Compound, Symmetry, System, Functional, Remark, Mean atomic volume [Å^3/atom], experimental value
rhombohedral Fe1 O6 Sc2 Sr1, R-3, -, DFT (PBEsol), -, 12.3, -
tetragonal Al3 Fe4 Mn1, P4/mmm, uniaxial strain ε = -1% along [001], HISS, doubtful: it relaxed to a cell whose proportions differ from the given one's by over 8%, 14.2, -
Pb2RuTaO6, P4/mmm, +2% biaxial strain in the (110) plane, PET-OMat-S (machine-learned potential), -, 13.5, -
hexagonal Hg1 Pb1 Y1, P6_3mc, -, DFT (r2SCAN), -, 26.6, -
cubic Cu3 Ta1, Fm-3m, -, PBEsol+SOC, -, 12.9, -
triclinic Ge1 Sc2 Se4, P-1, -, DFT (PBEsol), -, 23.3, -
antiperovskite Ca3SnO, Pm-3m, +1.5% uniaxial strain along [111], MACE-MPA-0 (machine-learned potential), -, 23.3, unstrained Ca3SnO (Pm-3m): volume 22.59 Å³/atom (diffraction)
hexagonal Pt1 Ru7, P-6m2, -, MACE-MPA-0 (machine-learned potential), -, 14.1, -
monoclinic Pb3 Se1 Te5 Zn3, P2/m, -, PET-OMAD-S (machine-learned potential), -, 27.0, -
trigonal C1 Si1, P3m1, uniaxial strain ε = +1% along [1-100], DFT (LDA), -, 10.3, "unstrained C1 Si1 (51-layer polytype, R3m): volume 10.34 Å³/atom (diffraction)"
tetragonal Co1 Mn1 Pd2, I4/mmm, -, PET-OMat-S (machine-learned potential), -, 13.9, -
tetragonal ordered In0.2Al0.8As0.8Sb0.2, I-4m2, -, SCAN, -, 25.1, -
CrNi6Sb, P4/mmm, -, DFT (PBEsol), -, 11.6, -
orthorhombic Sc2 Se3, Fddd, +1% (001) biaxial strain, PET-OMAD-S (machine-learned potential), -, 23.6, -
scheelite-type BaWO4, I4_1/a, uniaxial strain ε = -1.2% along [001], DFT (r2SCAN), -, 16.8, -
tetragonal SrCuO2, -, -, optB88-vdW, -, 13.4, -
TaTi3Bi2P2, P3m1, -, PET-MAD-S 1.6 (machine-learned potential), -, 18.8, -
tetragonal Mg2 Pb2 Se5 Sn1, I4/mmm, under 8 GPa, DFT (PBEsol), -, 22.4, -
alpha-Sn, -, -, DFT (r2SCAN), -, 35.4, volume 34.19 Å³/atom (diffraction)
NaMnAsO4, I-4, spins parallel, MS-PBEl, -, 16.3, NaMnAsO4 (Pnma): volume 12.76 Å³/atom (diffraction)
tetragonal Ge2 La1 Pt2, P4/nmm, -, DFT (PBEsol), -, 19.1, -
rhombohedral As1 Ga1 O3, R3m, -, r2SCAN+D3(BJ), -, 12.3, -
CaPb2Hf3O9, Cmmm, at 4.5 GPa, DFT (r2SCAN), -, 13.5, -
monoclinic Pt1 Si3 Zr1, P2/m, -, DFT (r2SCAN), -, 16.7, -
monoclinic Hf1 N4 V1 Zr2, Cm, -, DFT (PBEsol), -, 10.9, -
orthorhombic Al6 Co5 Ni1, Cmmm, -, DFT (PBEsol), -, 11.3, -
monoclinic Co2 Ir1 Mn3 Si6, C2/m, -, DFT (PBEsol), -, 10.9, -
M-type LuTaO4, C2/c, -1% biaxial strain in the (001) plane, hybrid DFT (HSE06), -, 11.8, unstrained LuTaO4 (P2/c): volume 11.92 Å³/atom (diffraction)
tetragonal Ge1 Ir2 Si1 Zr1, I4mm, uniaxial strain ε = -3% along [001], SOGGA11, -, 16.2, -
Sc2TiO, P63/mmc, -, MACE-MPA-0 (machine-learned potential), -, 16.0, -
orthorhombic Al1 Lu1 Pd1, Pnma, uniaxial strain ε = +1.5% along [001], hybrid DFT (HSE06), -, 19.2, -
PbPo, F-43m, -, hybrid DFT (HSE06), -, 51.1, PbPo (Fm-3m): volume 35.77 Å³/atom (diffraction)